Simulation summary

With HSE06, we obtain for a neutral palladium vacancy in PdCa2H4 in I4/mmm (35-site supercell) a calculated maximum bandgap in the neighbourhood of the Fermi energy of 1.427 eV and a calculated highest occupied to lowest unoccupied eigenvalue gap of 1.427 eV.
Calculations on Si substituting for Ga in InGaS3 in P61 (1 in 6) with r2SCAN yield a calculated maximum bandgap in the neighbourhood of the Fermi energy of 2.220 eV and a calculated highest occupied to lowest unoccupied eigenvalue gap of 0.000 eV. Experimentally, undoped InGaS3 (P61) has a band gap of 2.73 eV (imaging spectroscopic ellipsometry).
Calculations on a mercury-for-copper substitution in hexagonal delafossite CuScO2 (site fraction 1/8) with RS-DDH (remark: doubtful) yield a calculated maximum bandgap in the neighbourhood of the Fermi energy of 1.162 eV. In the lab, undoped CuScO2 (3-layer polytype, R-3m) shows an optical gap of 3.88 eV (powder, UV-vis absorption spectra).
Calculations on a nitrogen-for-oxygen substitution in RhKO2 in R-3m (with 12.5% nitrogen) with r2SCAN (remark: doubtful) yield a calculated maximum bandgap in the neighbourhood of the Fermi energy of 0.594 eV.
Calculations on Ge substituting for Nb (8-fold site) in MgTiNb2O8 in C2 (1 in 4) with PBE0 (remark: doubtful: it relaxed to a cell whose proportions differ from the given one's by over 8%) yield a calculated maximum bandgap in the neighbourhood of the Fermi energy of 3.325 eV, a total magnetization of the cell of 1 μB and a largest on-site spin moment of 0.414 μB.
Calculations on a neutral zirconium antisite on the tin site in ordered Hf0.5Zr0.5SnS4 in C2/m (24-site supercell) with HSE06 yield a calculated maximum bandgap in the neighbourhood of the Fermi energy of 0.955 eV and a calculated highest occupied to lowest unoccupied eigenvalue gap of 0.955 eV.
Calculations on an iodine-for-astatine substitution in ThFr2At6 in Fm-3m (site fraction 1/24) with HSE06 yield a calculated maximum bandgap in the neighbourhood of the Fermi energy of 3.557 eV and a calculated highest occupied to lowest unoccupied eigenvalue gap of 3.557 eV.
Calculations on a neutral As vacancy in Al4P3As in Pmm2 (32-atom cell) with rVV10 yield a calculated maximum bandgap in the neighbourhood of the Fermi energy of 0.537 eV and a calculated highest occupied to lowest unoccupied eigenvalue gap of 0.000 eV.
With r2SCAN+D3(BJ)-ATM, we obtain for a platinum-for-silicon substitution (6-fold site) in gamma-silicon nitride (with 4.17% platinum) a calculated maximum bandgap in the neighbourhood of the Fermi energy of 3.731 eV and a calculated highest occupied to lowest unoccupied eigenvalue gap of 3.731 eV. In the lab, undoped Si3N4 (Fd-3m) shows a band gap of 5.05 eV.
With HSE06+D3(BJ), we obtain for HfS3 (hafnium trisulfide) in P21/m a calculated maximum bandgap in the neighbourhood of the Fermi energy of 1.973 eV and a calculated highest occupied to lowest unoccupied eigenvalue gap of 1.973 eV. Experiment gives it an optical gap of 1.95 eV (ZrSe3 type, diffuse reflectance spectroscopy).
With HSE06, we obtain for a neutral native gallium interstitial in ordered In0.375Ga0.125Al0.5N in P3m1 (48-site supercell) a calculated maximum bandgap in the neighbourhood of the Fermi energy of 0.452 eV and a calculated highest occupied to lowest unoccupied eigenvalue gap of 0.000 eV.
Calculations on ordered Cd0.625Zn0.375S0.875Se0.125 in P3m1 with DD-r2SCANH yield a calculated maximum bandgap in the neighbourhood of the Fermi energy of 2.231 eV and a calculated highest occupied to lowest unoccupied eigenvalue gap of 2.231 eV.
With HSE06, we obtain for W3Mg6O14N in Cm (pair in the middle configuration) a calculated maximum bandgap in the neighbourhood of the Fermi energy of 3.127 eV and a calculated highest occupied to lowest unoccupied eigenvalue gap of 3.127 eV.
With WC, we obtain for AlGaBP3 in P3m1 a calculated maximum bandgap in the neighbourhood of the Fermi energy of 0.502 eV and a calculated highest occupied to lowest unoccupied eigenvalue gap of 0.502 eV.
Calculations on a chromium-for-cadmium substitution in wurtzite-stannite CdCu2SiS4 (site fraction 1/4) with DD-RSH-CAM yield a calculated maximum bandgap in the neighbourhood of the Fermi energy of 2.843 eV, a calculated highest occupied to lowest unoccupied eigenvalue gap of 2.843 eV, a total magnetization of the cell of 4 μB and a largest on-site spin moment of 3.610 μB. When undoped CdCu2SiS4 (orthorhombic, Pmn21) is measured, the band gap is 2.45 eV.
Calculations on Na2Ba2UO2S4 in P-1 with DD-r2SCANH yield a calculated maximum bandgap in the neighbourhood of the Fermi energy of 3.146 eV and a calculated highest occupied to lowest unoccupied eigenvalue gap of 3.146 eV.
Calculations on a neutral sulfur vacancy (site 2 of 5) in ordered Hf0.8Ti0.2S2 in P-3m1 (45-site supercell) with B3LYP (remark: doubtful) yield a calculated maximum bandgap in the neighbourhood of the Fermi energy of 1.107 eV.
Calculations on a neutral selenium antisite on the sulfur site in HgAg2GeS2Se2 in C2 (32-site supercell) with r2SCANh yield a calculated maximum bandgap in the neighbourhood of the Fermi energy of 0.800 eV and a calculated highest occupied to lowest unoccupied eigenvalue gap of 0.800 eV.
With r2SCAN+D3(BJ)-ATM, we obtain for a neutral Te vacancy (next to 3 Mg and 1 Zn) in MgZn4S3Te2 in Cm (30-atom cell) a calculated maximum bandgap in the neighbourhood of the Fermi energy of 0.462 eV and a calculated highest occupied to lowest unoccupied eigenvalue gap of 0.462 eV.
With HSE06, we obtain for an aluminum-for-silicon substitution (site 2 of 2) in LuSi2NbO8 in I-4 (site fraction 1/8) (remark: doubtful: a hybrid seldom loses a moment, so this one has probably kept a false state from its start) a calculated maximum bandgap in the neighbourhood of the Fermi energy of 4.005 eV, a calculated highest occupied to lowest unoccupied eigenvalue gap of 0.000 eV, a total magnetization of the cell of 0.000 μB and a largest on-site spin moment of 0.000 μB.
Calculations on an iodine-for-sulfur substitution in kesterite-type CZTS (with 25% iodine) with HSE06 yield a calculated maximum bandgap in the neighbourhood of the Fermi energy of 0.840 eV and a calculated highest occupied to lowest unoccupied eigenvalue gap of 0.000 eV.
Calculations on a neutral zinc vacancy in ZnNiLa2O6 in C2/m (40-site supercell) with MS1 yield a calculated maximum bandgap in the neighbourhood of the Fermi energy of 1.050 eV and a calculated highest occupied to lowest unoccupied eigenvalue gap of 0.000 eV.
Calculations on a neutral bromine vacancy in TaCl3Br in Immm (30-site supercell) with r2SCAN+D3(BJ) yield a calculated maximum bandgap in the neighbourhood of the Fermi energy of 1.163 eV and a calculated highest occupied to lowest unoccupied eigenvalue gap of 0.615 eV.
With HSE06+D3(BJ), we obtain for MgSb4Te7 in P-3m1 a calculated maximum bandgap in the neighbourhood of the Fermi energy of 0.576 eV and a calculated highest occupied to lowest unoccupied eigenvalue gap of 0.576 eV.